First-principles data

[HSE] trigonal Sc2O2Se (P-3m1, no. 164): computed smallest direct band-gap energy Eg,dir = 2.93 eV
[r²SCAN] tetragonal LuYO2Cl2 (P4mm, no. 99): formation energy from the elements = -3.4 eV atom⁻¹
[HSE06] strained hBN:C [C_B at (-1,0), (0,0) + C_N at (-1,-1), (1,1), ε = (+2%, 0%)]: zero-phonon line = 1.962 eV, HR parameter S = 3.41, difference dipole moment = 15.0 D, triplet energy relative to the ground state = 1.35 eV
[r²SCAN] orthorhombic CaSbO2I (Cmmm, no. 65): energy gain upon hole self-trapping = 0.01 eV, energy of the self-trapped hole level above the valence band maximum = 0.61 eV
[PBEsol] Si: silicon with 2 B added and 4 Si removed, in charge state −1, structure 203e9a: energy referenced to the starting point = -3.14 eV
[r²SCAN] tetragonal Ca2PBr (I41/amd, no. 141): mass density = 2.97 g/cc, decomposition energy (negative if stable) = 25 meV/atom
[r2SCAN+rVV10] Zr2Nb2Pb2C3 (P-3m1), (0001) surface: work function φ = 4.7 eV
[HSE06 with 50% exact exchange] tetragonal LiLuO2 (I41/amd, no. 141), share: 50: HSE06 band gap with 50% exact exchange = 7.70 eV
[HSE] PbAl2O4 (Ama2): computed energy band gap = 4.9 eV
[r²SCAN] hexagonal ditungsten trinitride: formation energy from the elements = -0.2 eV atom⁻¹
[HSE] triclinic MgPdCl4 (P-1, no. 2): computed energy band gap = 1.9 eV
[r²SCAN] tetragonal CaNiPtSi2 (I4mm, no. 107), NM calculation: mass density = 7.06 g/cc, cohesive energy = 5.07 eV atom⁻¹, DOS at EF = 0.40 per eV per atom
[r²SCAN] CaCrO4 (I41/amd): net magnetization = 0.0 μB/atom
[r²SCAN] hexagonal PtIn (P6/mmm, no. 191): formation energy from the elements = -0.6 eV atom⁻¹
[GGA-PBE] Au Σ11(113) with B: grain boundary energy = 0.008 J/m², ideal work of separation = 1.48 J/m², segregation energy of the most weakly bound solute = -0.316 eV, GB excess volume = 0.316 angstrom
[r²SCAN] tetragonal SrNiGa3 (I4mm, no. 107): net magnetization = 0.0 μB/atom
[r2SCAN+rVV10] distorted perovskite strontium hafnium sulfide(100) surface: surface energy = 0.8 J/m²
[r2SCAN+rVV10] tetragonal Th2NiC2 (I4/mmm, no. 139): average volume per atom = 17 Å³/atom
[r2SCAN+rVV10] cubic YScPd2(110) surface (Fm-3m, no. 225): work function φ = 3.4 eV
[band alignment (HSE06, as a correction to r2SCAN+rVV10)] rhombohedral YGaF6(01-12) surface (R-3, no. 148), against: GaAs: HSE06 conduction band offset relative to GaAs for the most stable surface = 2.45 eV, hole barrier height Φh from GaAs (HSE06, most stable facet) = 5.41 eV, HSE06 limiting barrier height for carriers from GaAs = 2.45 eV
[r2SCAN+rVV10] Hg2Ta2O7 (Fd-3m): mass density = 10.19 g/cc, decomposition energy (negative if stable) = -26 meV/atom, cohesive energy = 5.67 eV atom⁻¹
[r2SCAN+rVV10] tetragonal Al2SeS2 (I41md, no. 109): mass density = 2.73 g/cc, decomposition energy (negative if stable) = 18 meV/atom, cohesive energy = 4.42 eV atom⁻¹
[PBE] Ag3Pd on Au/Ag(111) at a temperature of 150 °C: minimum site-exchange energy with the second layer = -0.59 eV, adsorption energy of CO = -1.37 eV, C-O stretch freq. (CO, top site) = 2034 cm-1
[HSE06+D3] chalcopyrite copper gallium telluride: computed smallest direct band-gap energy Eg,dir = 1.58 eV, mass density = 6.15 g/cc, decomposition energy (negative if stable) = -46 meV/atom; vs lab value: band gap 1.24 eV (at about 300 K), density 5.99 g/cm³ (chalcopyrite)